Calculated properties

At the hybrid DFT (HSE06) level, a Pt substitutional on Ag (PtAg) (4-fold site) in LaAg2Al2 (Cmme) (substitution level 1/12) shows a density of electronic states g(E) within roughly 0.4 eV on either side of the Fermi level of 0.487 states/eV per atom.

At the hybrid DFT (HSE06) level, a film, in (100) orientation, of V2MnPd8 (thickness ≈ 13 Å, indices referred to the ordered cell) shows a density of electronic states g(E) within roughly 0.2 eV on either side of the Fermi level of 0.298 states/eV per atom, a spin polarization near the Fermi level of 14.02 % and a largest local spin magnetic moment μ_spin of 4.472 μ_B.

At the rev-vdW-DF2 level, VRhMn2Se8 (P-1) shows an atomic volume of 20.0 Å³ per atom.

At the vdW-DF2 level, a (110) slab of InGa2AlO6 (C2/c) (thickness t = 13.0 Å) (remark: doubtful: it includes the strain energy of another functional's geometry) shows an E_surf of 0.89 J/m².

At the BEEF-vdW level, a (001) slab of Zr5S2 (C2/c) (thickness t = 6.4 Å) shows a density of electronic states g(E) within roughly 0.2 eV on either side of the Fermi level of 0.860 states/eV per atom.

At the optPBE-vdW level, a (010) slab of Ti2N2S (Cmc21) (thickness t = 11.8 Å) shows an IP of 6.09 eV.

At the DFT (PBEsol) level, La2Pd4P3 (I-4m2) shows a wavenumber of the lowest-lying optical phonon at the Brillouin zone centre (negative if imaginary) of 66.58 1/cm.

At the r2SCAN+SOC level, Zr2S3 (C2/m) shows a calculated bandgap energy of 0.00 eV.

According to vdW-DF-cx, a (001) slab of CaIrGaAl (C2/m) (thickness t = 14.2 Å) has a work function of 3.75 eV.

According to DFT (r2SCAN), CuTiGe (I4/mmm) has a density of electronic states g(E) within roughly 0.2 eV on either side of the Fermi level of 0.335 states/eV per atom.

Measurements on U2PN2 (P-3m1) find an ordered moment of 1.7 μB (for U, 4 K, neutron diffraction). According to BEEF-vdW, U2PN2 (P-3m1) has a density of electronic states g(E) within roughly 0.4 eV on either side of the Fermi level of 1.500 states/eV per atom, a spin polarization near the Fermi level of 71.53 % and a largest local spin magnetic moment μ_spin of 1.456 μ_B.

According to AM05, a (010) slab of CsBC2F8 (P21/m) (thickness t = 7.5 Å) (remark: doubtful: it includes the strain energy of another functional's geometry) has an E_surf of 0.07 J/m².

According to DFT (PBEsol), Ga substituting for Zn in AuCu2Zn (P4/mmm) (1 in 8) has a substitution energy E_sub of 0.03 eV.

According to DFT (PBEsol), a Zn substitutional on Ge (ZnGe) (next to 3 Hf and 6 Rh) in HfRhGe (P31m) (substitution level 1/9) has a substitution energy E_sub of 0.73 eV.

At the AM05 level, a (0001) slab of V2Mo2Al3 (R-3m) (thickness t = 12.3 Å) shows a calculated bandgap energy of 0.00 eV.

According to SevenNet-l3i5 (machine-learned potential), a Fe substitutional on Cu (FeCu) in chalcopyrite-type CuPN2 (substitution level 1/8) has a substitution energy E_sub of 0.57 eV.

According to DFT (r2SCAN), Sr3CaPd4P4 (Pmm2) has a calculated bandgap energy of 0.00 eV.

At the hybrid DFT (HSE06) level, Pd2CuAl3 (P-3m1) shows a calculated bandgap energy of 0.00 eV.

At the HSE12s level, CdSnHg2Se4 (Pmn21) shows a calculated minimum direct band gap of 1.530 eV.

At the DFT (r2SCAN) level, Y2Sc2CdIn11 (I4mm) (middle one of the dopant pairs) (remark: doubtful: the reference from which the result counts may be unsound) shows a pair binding energy (negative = bound) of -0.154 eV.

According to DFT (LDA), the (11-20) surface of Ta4CN3 (P-6m2) (7.4 Å film) (remark: doubtful: it includes the strain energy of another functional's geometry) has an E_surf of 3.40 J/m².

According to hybrid DFT (HSE06), a (001) slab of CaLa4N4 (I4/m) (thickness t = 10.5 Å) has a work function of 2.21 eV.

At the DFT (LDA) level, the (100) surface of Ga2Al3Sb5 (I-4m2) (6.5 Å film) (remark: doubtful: it includes the strain energy of another functional's geometry) shows an E_surf of 0.72 J/m².

At the SevenNet-0 (machine-learned potential) level, LuPb2 (I4/mmm) (remark: doubtful: it relaxed to a cell whose proportions differ from the given one's by over 8%) shows a formation energy from the elements of -0.17 eV/atom.